DFT results

DFT (r2SCAN) predicts that rhombohedral MnMoN2 (R3m) has a ΔHf of -0.64 eV/atom. DFT (r2SCAN) predicts that tetragonal AuGa8 (I4/mmm) has a theoretical density of 7.92 g/cc, a crystal binding energy relative to isolated atoms of 2.81 eV/atom and a total density of states (TDOS) at EF of 0.344 per eV per atom. Measurements on (ClO2)SbF6 (P2/c) find a volume of 14.86 Å³/atom (100 K, diffraction). r2SCAN+rVV10 predicts that orthorhombic (ClO2)SbF6 (Cmm2) has a volume per atom of 14.2 Å3/atom. DFT-PBEsol predicts that cubic PdZnBi (F-43m) has a volume per atom of 20.8 Å3/atom. DFT (r2SCAN) predicts that trigonal ZrV2O6Br2 (P-3) has a calculated min. direct gap of 2.77 eV. In the lab, LaPO4 (P21/c) shows an optical gap of 8.0 eV (host exciton creation energy near 10 K). hybrid DFT (HSE06) gives tetragonal lanthanum phosphate (LaPO4) (I-42m) a calculated min. direct gap of 6.80 eV. r2SCAN+D4 predicts that triclinic GaN4O4F7 (P1) has a theoretical density of 2.58 g/cc and a formation energy ΔEcp relative to the most competing phases of -4 meV/atom. HSE06, on the structure from r2SCAN+rVV10, of the electrons alone, at long wavelengths predicts that α-NaFeO2-type SrHfN2 has a Δn (HSE06) of 0.152 and a n (HSE06) of 2.733. DFT-PBEsol predicts that rhombohedral rubidium tantalate (RbTaO3) (R3m) has a ΔHf of -2.66 eV/atom. DFT (r2SCAN) predicts that KIn(CO3)2 (Pbcn) (remark: without LO-TO splitting) has a highest optical phonon frequency at Γ of 1572 1/cm. PET-MAD, in a cluster expansion on structures that the potential relaxed and DFT didn't gives orthorhombic CaCuGa (Imm2) (pair: Cu Ga) an order–disorder temperature TOD from a cluster expansion (CE) of ML-potential energies of 590 K, a temperature at which the structure becomes fully disordered in a cluster expansion trained on machine-learning potential energies of 640 K, a fraction of antisite defects at 1000 K (ML potential cluster expansion) of 50 % and an energy of ordering from the cluster expansion of a machine-learned force field of 28 meV/atom. r2SCAN, of the electrons alone predicts that monoclinic PtPS (P21/c) has a refractive index of 3.529 and a birefringence δ of 0.490. DFT (r2SCAN) gives tetragonal HgInBSe4 (I-4) a ΔHf of -0.38 eV/atom. DFT-PBEsol predicts that LiPdPtBe (F-43m) has a ΔHf of -0.62 eV/atom. DFT (r2SCAN) predicts that cubic CaPtH6 (F-43m) has a theoretical density of 4.48 g/cc, a formation energy ΔEcp relative to the most competing phases of -30 meV/atom and a crystal binding energy relative to isolated atoms of 3.20 eV/atom. DFT (r2SCAN) gives orthorhombic K2LiInAs2 (Cmce) a theoretical density of 3.61 g/cc, a formation energy ΔEcp relative to the most competing phases of -73 meV/atom and a crystal binding energy relative to isolated atoms of 2.63 eV/atom. r2SCAN+rVV10 gives rhombohedral RaPbHf2S6 (R3) a volume per atom of 24.4 Å3/atom. DFT (r2SCAN) predicts that MgAl2SiAs4 (I-4) has an optical dielectric constant of 8.60. r2SCAN, for the best-conducting or the mean polarisation predicts that rhombohedral AgSb6PTe2 (R-3m) has a lowest plasmon energy (best-conducting or mean polarization) of 16.75 eV. r2SCAN+rVV10 predicts that trigonal Li2CaS2 (P-3m1) has a Fröhlich coupling constant for electrons of 2.00, a binding energy of the large electron polaron of 101.2 meV, a Fröhlich coupling constant for holes of 2.08, a hole Fröhlich polaron binding energy E_pol of 104.8 meV, an ε_static (polaron model input) of 8.6 and an average LO phonon energy of 49 meV. DFT (r2SCAN) gives triclinic CsSb(CO3)F2 (P1) a volume per atom of 18.8 Å3/atom. DFT (r2SCAN) gives monoclinic AgSb2Se3Cl (C2/m) an optical dielectric constant of 11.08. hybrid DFT (HSE06) gives trigonal Li8GeO6 (P31m) a net spin moment of 0.00 μB per atom. hybrid DFT (HSE06) predicts that monoclinic Bi2ZnPdO6 (P21/c) has a calculated min. direct gap of 1.90 eV and a calculated Eg (with SOC) of 1.82 eV.